In2Sb2C4N2H16S7 (C2/c): calculated and measured properties

Volume. Calculations give 14.21 Å³/atom with r2SCAN+rVV10. Measurements give 14.63 Å³/atom (296 K, diffraction).